DFT results

| Formula | Space group | Theory | V/N [Å³ per atom] | experimental value |
|---|---|---|---|---|
| LaY | P3m1 | SevenNet-0 (machine-learned potential) | 34.9 | - |
| MoS4Ta | Pmmn | r2SCAN+rVV10 | 18.8 | - |
| MnNbP | Pnma | DFT (PBEsol) | 12.8 | - |
| CGeSi2 | I-42d | r2SCAN+D3(BJ) | 14.8 | - |
| Ge2S5Sc2 | P-3m1 | rVV10 | 21.4 | - |
| Al2AsGaInP3 | Cm | GFN1-xTB (tight binding) | 22.7 | - |
| corundum-type Ti2O3 | R-3c | CHGNet 0.3.0 (machine-learned potential) | 10.6 | volume = 10.53 Å³/atom (diffraction) |
| Ti2CTeSe | Cmcm | rev-vdW-DF2 | 21.2 | - |
| N4Ti3Zr | Cmmm | DFT (PBE) | 10.3 | - |
| VMo3Co4Si4 | P-43m | DFT (PBE) | 14.0 | - |
| MoS5SeW2 | Cm | PBE+D3(BJ) | 17.8 | - |
| Heusler AlRu2Ti | - | MACE-MPA-0 (machine-learned potential) | 14.3 | - |
| InN2Sc | P3m1 | PET-OMAD-S (machine-learned potential) | 14.5 | - |
| Ge11Sn5 | Pm | DFT-LDA | 25.2 | - |
| Be6Co2FeMnZn6 | I-42m | DFT-LDA | 10.2 | - |
| BaBi3Sb3Sr | P-4m2 | DFT (PBEsol) | 30.4 | - |